Simulation summary

Calculations on orthorhombic HfO₂ in Pca2₁ (-1.5% [001] uniaxial strain) with hybrid DFT (HSE06) yield a longest distance from O to its first shell of neighbours of 2.240 Å and a mean transverse strain of 0.329 %.

With PET-OMat-S (machine-learned potential), we obtain for orthorhombic BaCa₃S₄ in Cmmm a volume of 26.0 Å³/atom.

With DFT-PBEsol, we obtain for trigonal Nb₃CrAl₂Si₂ in P3m1 an elastic constant C33 of 190.5 GPa, an elastic constant C44 of 134.4 GPa, a Poisson's ratio (Hill average) of 0.320, a longitudinal speed of sound in a polycrystal of 6.208 km/s, a transverse speed of sound in a polycrystal of 3.193 km/s and an elastic Debye temperature of 418.3 K.

With evGW0@r2SCAN, we obtain for monoclinic Al₄PAsSb₂ in Cm (+3% [001] uniaxial strain) a calculated band gap of 1.44 eV.

Experimentally, unstrained CrBiO3 (C2/c) has a saturation moment per atom of 0.01 μB (in a saturating field, approximate weak net moment of antiferromagnet, below 120 K). With hybrid DFT (HSE06), we obtain for CrBiO3 in Pm-3m (on the lattice of TiBiO3) a magnetic moment of 0.60 μB/atom.

With hybrid DFT (HSE06), we obtain for monoclinic CuWO₃F₂ in P2₁/m (under 16 GPa) (remark: doubtful: the k-points may have missed a band edge, or a crossing of bands) a calculated band gap of 4.21 eV.

With DFT (r2SCAN), we obtain for orthorhombic BaAuO₂ in Cmmm (remark: doubtful: two programs disagree under PBEsol) a density of 8.560 g/cm³, a mean distance to the nearest neighbour of 2.224 Å and a lattice constant c of 3.422 Å.

With DFT (r2SCAN), we obtain for rhombohedral IrCo₂NiGa₄ in R-3m a magnetic moment of 0.27 μB/atom.

With DFT-PBEsol, we obtain for monoclinic AgCdGaTe₂Se in Cc a volume of 29.2 Å³/atom.

With hybrid DFT (HSE06), we obtain for tetragonal Lu₄ZrAg₅ in P4/mmm a volume of 22.3 Å³/atom.

Calculations on trigonal HfSn₂PtS₈ in P3m1 with vdW-DF-C09 (remark: doubtful: it includes the strain energy of another functional's geometry) yield a formation energy of -0.90 eV/atom.

Calculations on NiPd3InBi in P3m1 with AM05 (remark: doubtful: it includes the strain energy of another functional's geometry) yield a formation energy of -0.20 eV/atom.

With hybrid DFT (HSE06), we obtain for tetragonal W₂SO₅ in P4mm (+2.4% shear, axes [001] and [110]) a calculated smallest direct gap of 1.807 eV, an energy relative to the unstrained cell of 0.215 meV/atom and a shear stress of 0.144 GPa.

Calculations on C14H18Au2Cl4N2 in C2/m with r2SCAN+D3(BJ) yield a hole mass (harmonic mean over directions) of 1.426 m_e.

With DFT (r2SCAN), we obtain for monoclinic BaTa₂S₆ in C2/m a formation energy of -1.34 eV/atom.

Calculations on BeMg3S2Se2 in R3m with PET-OMAD-S (machine-learned potential) (remark: without LO-TO splitting) yield a highest zone-center phonon of 535 cm-1.

When W (Im-3m) is measured, the shear modulus is 151.4 GPa (single crystal, maximum over crystal directions), the Young's modulus is 415 GPa (bcc), the C11 is 512.6 GPa (single crystal, 293 K, ultrasonic), the C12 is 203 GPa (bcc, single crystal), the C44 is 151 GPa (bcc, single crystal, 298 K) and the Poisson's ratio is 0.28 (polycrystal, 295 K). Calculations on bcc W with PET-OMat-S (machine-learned potential) yield a shear modulus (Hill average) of 141.7 GPa, a Young's modulus (Hill average) of 366.2 GPa, an elastic constant C11 of 490.4 GPa, an elastic constant C12 of 194.3 GPa, an elastic constant C44 of 137.7 GPa and a Poisson's ratio (Hill average) of 0.292.

With PET-OMAD-S (machine-learned potential), we obtain for tetragonal AgCuZnSiSe₄ in I-4 a lowest optical phonon at the zone centre (negative if imaginary) of 48.97 cm⁻¹.

Calculations on Pb2ZrTiO6 in Pmm2 (+0.75% biaxial strain in the (001) plane) with r2SCAN+rVV10 (remark: doubtful) yield a hole mass (harmonic mean over directions) of 0.549 m_e.

With SG4, we obtain for orthorhombic LaY₂ScP₄ in Imma (62% unlike-species pairs, Imma ordering) (remark: doubtful: it includes the strain energy of another functional's geometry) an energy relative to the P2/m order of 11.97 meV/atom.

Calculations on monoclinic PdAuAl₂ in C2/m with PET-MAD-S 1.6 (machine-learned potential) yield a formation energy of -0.61 eV/atom.

With DD-RSH-CAM, we obtain for GaAlPAs in Pmm2 (+2.25% biaxial strain in the (100) plane) a calculated smallest direct gap of 1.993 eV.

Calculations on tetragonal MnH₂ in I4/mmm (under 15 GPa) with PBEsol+SOC (remark: not the ground state) yield a calculated band gap of 0.00 eV.

Calculations on trigonal Pb₄GeSi₇ in P3m1 (under 8 GPa) with LAK yield a density of states within about 0.4 eV of the Fermi level of 0.229 states/eV per atom.

With DFT-PBEsol, we obtain for cubic Laves phase TaCr₂ a density of states within about 0.2 eV of the Fermi level of 1.010 states/eV per atom, a shear modulus (Hill average) of 85.77 GPa, a Young's modulus (Hill average) of 232.0 GPa, an elastic constant C11 of 361.7 GPa, an elastic constant C12 of 211.7 GPa and an elastic constant C44 of 93.81 GPa.

With DFT-PBEsol, we obtain for orthorhombic Nb₃AlN in Cmcm a formation energy of -0.75 eV/atom.

Calculations on orthorhombic Ba₂SrAu₃In₉ in Fmm2 with hybrid DFT (HSE06) (remark: doubtful: it includes the strain energy of another functional's geometry) yield a formation energy of -0.53 eV/atom.

With PET-OMAD-S (machine-learned potential), we obtain for orthorhombic Lu₅BiS₄ in Immm a formation energy of -1.53 eV/atom.

With DFT (r2SCAN), we obtain for Ti5Fe4Ir in P4/mmm (remark: doubtful) a bulk modulus of 59 GPa.

Calculations on rhombohedral Sb₂Se₂Te in R3m (+2.4% shear, axes [11-20] and [0001]) with HSE06+D3 yield a calculated smallest direct gap of 0.652 eV, an energy relative to the unstrained cell of 0.615 meV/atom and a shear stress of 0.369 GPa.

Calculations on orthorhombic Sc₅Sb₄S in Immm with DFT-PBEsol yield a volume of 23.0 Å³/atom.

With PET-MAD-S 1.6 (machine-learned potential), we obtain for Ti8Pb in I4/mmm a volume of 18.1 Å³/atom.